DFT results

At the HISS level, a (100)-oriented Fe3Al surface (space group #139) (8.0 Å slab) shows a computed electronic band gap of 0.00 eV. In experiments on bulk Fe3Al (Fm-3m), the band gap is 0 eV (metallic, no gap).

At the OFR2 level, a (110)-oriented SrAu2Ge2 surface (space group #129) (8.9 Å slab) shows a computed electronic band gap of 0.00 eV.

According to HSE06, a (11-20)-oriented MgSnCoF6 surface (space group #149) (10.6 Å slab) (remark: doubtful: two programs disagree under PBEsol) has a computed electronic band gap of 4.79 eV.

According to HSE06, a (010)-oriented YAsS surface (space group #62) (3.8 Å slab) has a computed electronic band gap of 1.10 eV.

According to HSE06, a (10-10)-oriented Ca3PdIn3Sn2 surface (space group #189) (6.5 Å slab) has a computed electronic band gap of 0.00 eV.

At the HSE12s level, CdZnSe2 (space group #31) shows a computed electronic band gap of 2.02 eV. In the lab, CdZnSe2 (alloy, F-43m) shows a band gap of 2.1 eV (experimental value quoted from Adachi's 2009 compilation).

According to PBEsol, a (001)-oriented Ta2NbW3Mo6 surface (space group #71) (20.1 Å slab) has a computed electronic band gap of 0.00 eV.

According to HSE06+D3, an ultrathin sheet of Mo2SeS3 (space group #6) (1-layer) has a computed electronic band gap of 2.23 eV. As measured, Mo2SeS3 (alloy, P63/mmc) has an optical gap of 1.79 eV (1 layer, photoluminescence).

At the HSE03+SOC level, a (110) film of MgYPt2 (about 7 Å thick, with Cd for the outermost Mg) shows a computed electronic band gap of 0.00 eV.

According to HISS, a (10-10)-oriented InSbTe2 surface (space group #166) (5.1 Å slab) has a computed electronic band gap of 0.00 eV.

According to HISS, Hf2TiSiC4 (space group #156) has a computed electronic band gap of 1.96 eV.

According to HSE12s, a (010)-oriented AgCdInSe3 surface (space group #8) (8.5 Å slab) has a computed electronic band gap of 2.07 eV.